DFT results

Calculations on Ca2AsBr [R-3m] with PBE yield a total magnetic moment per atom of 0.00 μ_B/atom.
Calculations on the (11-20) surface of LaMgGa [P-62m, no. 189] with r²SCAN yield an E_surf of 1.04 J/m2.
With r²SCAN+rVV10, we obtain for KAg2BS3 [Pmmn, no. 59] a ΔEf of -0.59 eV/atom.
With r²SCAN+rVV10, we obtain for K2GeTeS2 [C2/m, no. 12] a volumetric mass density of 3.10 g cm⁻³, a ΔE vs. competing phases of 14 meV/atom and an energy of cohesion of 3.41 eV/atom.
With HSE06, we obtain for TlBaBr3 [Pnma] a calculated electronic band gap of 4.76 eV.
With r²SCAN, we obtain for anatase-type ZrO2 a total magnetic moment per atom of 0.00 μ_B/atom.
With r²SCAN+rVV10, we obtain for Cs3Sb2Br9 [P-3m1, no. 164] a compression modulus of 16 GPa. Experimentally, it has a bulk modulus of 13.1 GPa (trigonal layered halide perovskite, powder, high-pressure synchrotron XRD).
With r²SCAN+U, we obtain for Cs2NiPdF8 [P4/mmm, no. 123] a volume per atom of 17.1 Å³/atom.
Calculations on SrCO3 [P212121, no. 19] with r²SCAN yield a total magnetic moment per atom of 0.00 μ_B/atom.
With r²SCAN+U, we obtain for KTP-type KVO(PO4) a volumetric mass density of 3.13 g cm⁻³ and a ΔE vs. competing phases of -34 meV/atom.
Calculations on UVN2 [Pnma, no. 62] with PBE yield a volumetric mass density of 11.47 g cm⁻³, a ΔE vs. competing phases of -71 meV/atom, an energy of cohesion of 6.85 eV/atom and a density of states at the Fermi level of 0.70 per eV per atom.
With r²SCAN+rVV10, we obtain for KAcSn2O6 [I-42m, no. 121] a volume per atom of 13.4 Å³/atom.
With r²SCAN+U, we obtain for LiV2F6 [R3, no. 146] a largest site-resolved magnetic moment of 2.10 μ_B, a μ_0M_s of 0.56 T and a FM stabilisation energy against the most favourable competing order of 4 meV per magnetic atom.
With the learned potential PET-MAD, at its own relaxed structure and not DFT's, we obtain for LiOsWO6 [R3, no. 146] a volume after relaxation with a machine learning potential of 11.10 Å³/atom, an E_f (MLIP energies, MLIP-relaxed geometries) of -1.790 eV/atom and a MLIP energy above competing phases (MLIP-relaxed structures) of 103 meV/atom.
Calculations on SrB3C3 clathrate with r²SCAN yield a ΔEf of 0.03 eV/atom.
Calculations on ThAlSi [P-6m2, no. 187] with r²SCAN yield a ΔEf of -0.59 eV/atom.
Calculations on LuCoIn5 [P4/mmm, no. 123] with r²SCAN yield a total magnetic moment per atom of 0.00 μ_B/atom.
Calculations on NaSbTe2 [R-3m, no. 166] with r²SCAN yield a volumetric mass density of 5.24 g cm⁻³, a ΔE vs. competing phases of -27 meV/atom and an energy of cohesion of 2.58 eV/atom. In experiments on NaSbTe2 (cubic, Fm-3m), the density is 5.24 g/cm³ (X-ray density, metastable, quenched).
Calculations on TmRhBi [P-62m, no. 189] with r²SCAN yield a volume per atom of 21.6 Å³/atom.
With r²SCAN, we obtain for NaMo3S3 [P63/m, no. 176] a total magnetic moment per atom of 0.00 μ_B/atom.
With r²SCAN, we obtain for Ba(SCN)2 [C2/c, no. 15] a volume per atom of 21.8 Å³/atom. Experimentally, it has a volume of 21.29 Å³/atom (diffraction).
With HSE06, we obtain for wolframite InTaO4 [P2/c] a calculated smallest valence-to-conduction band separation at the same k-point of 5.53 eV, a bandgap calculated with spin–orbit coupling (SOC) of 5.33 eV, a volumetric mass density of 8.25 g cm⁻³ and a ΔE vs. competing phases of -54 meV/atom.
Calculations on TiTaO4 [Cmmm, no. 65] with r²SCAN+rVV10 yield a volumetric mass density of 7.28 g cm⁻³, a ΔE vs. competing phases of 26 meV/atom, an energy of cohesion of 7.28 eV/atom and a density of states at the Fermi level of 0.38 per eV per atom.
Calculations on Ca3WO6 [P21/c, no. 14] with r²SCAN yield a volumetric mass density of 5.18 g cm⁻³, a ΔE vs. competing phases of 8 meV/atom and an energy of cohesion of 6.19 eV/atom.
Calculations on Ga2Al4O9 [P-3c1, no. 165] with DD-r²SCANH with spin-orbit coupling yield a DD-r²SCANH Eg(min. direct) − Eg(fundamental) of 0.06 eV.
Calculations on Ti4SiC3 MAX phase with PBE yield a volume per atom of 11.6 Å³/atom.
Calculations on Na2MgC4 [P-4m2, no. 115] with r²SCAN yield a ΔEf of 0.19 eV/atom.
Calculations on CsLiHg2Br6 [P32] with r²SCAN+rVV10 yield a ΔEf of -1.09 eV/atom.
Calculations on NaGaSiS4 [I-4, no. 82] with HSEsol yield a ΔEf of -0.96 eV/atom.
With r²SCAN+U, we obtain for molybdite (MoO3) a total magnetic moment per atom of 0.00 μ_B/atom.
With r²SCAN+U, we obtain for CoMnF6 [P4/mmm, no. 123] a total magnetic moment per atom of 0.92 μ_B/atom.
With r²SCAN+U, we obtain for Cs2CrI4Br [P4/mmm, no. 123] a volumetric mass density of 4.14 g cm⁻³, a ΔE vs. competing phases of 89 meV/atom and a density of states at the Fermi level of 0.56 per eV per atom.